## ZnI2, sheet
HSE06@PBE results
computed smallest direct gap: 3.258 eV

## Na2SrBe2F8 (space group R-3m), +3.6% shear strain between [11-20] and [1-100]
PET-MAD-S 1.6 (machine-learned potential) results
energy relative to the unstrained cell: -4.029 meV/atom
shear stress: 0.620 GPa

## NbCo3B2 (space group P6/mmm)
DFT (r2SCAN) results
volume: 10 Å³/atom

## triclinic C6H8Al2O4 (space group No. 2)
rVV10 results
remark: without LO-TO splitting
highest zone-center phonon: 3517 cm-1

## hexagonal LaSF (space group No. 194)
PET-OMat-S (machine-learned potential) results
volume: 20 Å³/atom
measured: LaSF (P4/nmm): volume = 18.96 Å³/atom (diffraction)

## cubic Y2Ni2O7 (space group No. 227)
BEEF-vdW results
formation energy: -2.1 eV/atom

## trigonal Ti3SbO2 (space group No. 164), at 3 GPa
optB88-vdW results
density of states within about 0.2 eV of the Fermi level: 0.839 states/eV per atom

## Mg3Y3CuSi2 (space group P-62m)
r²SCAN-L results
formation energy: -0.5 eV/atom

## Hf2NbFe4Ge4 (space group Immm)
DFT (r2SCAN) results
density of states within about 0.4 eV of the Fermi level: 0.554 states/eV per atom
spin polarisation near the Fermi level: -34.40 %
largest spin moment on one atom: 2.230 μB

## tetragonal RbPbTe2 (space group No. 140)
DFT (r2SCAN) results
density of states within about 0.2 eV of the Fermi level: 0.378 states/eV per atom

## rhombohedral MgHg5S6 (space group No. 155)
SevenNet-l3i5 (machine-learned potential) results
remark: without LO-TO splitting
highest zone-center phonon: 308 cm-1

## rhombohedral Cs2Pb2AsP (space group No. 160)
DFT (r2SCAN) results
electron effective mass: 0.48 m_e

## SrCaSn2O6 (space group P4/mmm)
AM05 results
remark: doubtful
hole mass (harmonic mean over directions): 1.023 m_e

## monoclinic Cr7Se8 (space group No. 12)
PBEsol+DMFT results
largest lasting moment of a d shell in the paramagnet: 3.642 μB
largest instantaneous moment of a d shell: 3.831 μB

## triclinic P4SeO7 (space group No. 2)
MACE-MPA-0+D3(BJ) (machine-learned potential) results
formation energy: -1.7 eV/atom

## cubic ScNi2Sb (space group No. 225)
DFT (PBEsol) results
formation energy: -0.6 eV/atom